Cl₆IrMgRb (P312, no. 149); DD-r2SCANH; computed smallest direct gap: 5.705 eV; median energy of the optical transitions: 12.75 eV
Ca₂GeS₄ (P2₁/m, no. 11); HSE; computed smallest direct gap: 3.384 eV
Cl₆CsGeSb (P312, no. 149), lattice parameters set to CsGeSbBr₆ values; DD-PBE0; computed smallest direct gap: 4.835 eV
GaInO₄Sr (Imma, no. 74); evGW0@r2SCAN; computed smallest direct gap: 3.630 eV
rhombohedral Sb2Te3 (R-3m), +2.4% shear strain between [11-20] and [1-100]; optB88-vdW (remark: doubtful: the gap is so narrow that the bands may be crossed or inverted); computed smallest direct gap: 0.100 eV
CdCl₆InK (P312, no. 149); GGA-PBEsol; computed smallest direct gap: 3.596 eV
CuLaO₃ (Ama2, no. 40); r2SCAN0; computed smallest direct gap: 3.495 eV
tellurium(IV) oxide (TeO₂) (C2/c, no. 15), shear strain of +1.5% between the [100] and [010] directions; DD-r2SCANH; computed smallest direct gap: 5.591 eV; vs lab value: unstrained TeO2 (alpha-TeO2 (paratellurite), P41212): smallest direct gap 3.79 eV (powder, diffuse reflectance spectroscopy)